First-principles data

DFT (r2SCAN) gives PbSeO3 in P21/m a volume of 16.0 Å³ per atom. When it is measured, the volume is 15.93 Å³/atom (diffraction).
PBEsol with spin–orbit coupling gives CuGeTa4 in No. 97 a root mean square Fermi speed of 0.36 ×10⁶ m/s, a coupling weighted logarithmic mean phonon energy of 14 meV, a coupling weighted root mean square phonon energy of 16 meV, a lambda times mean square phonon energy of 98 meV², a phonon energy below which half of lambda lies of 13 meV and a highest phonon energy of 36 meV.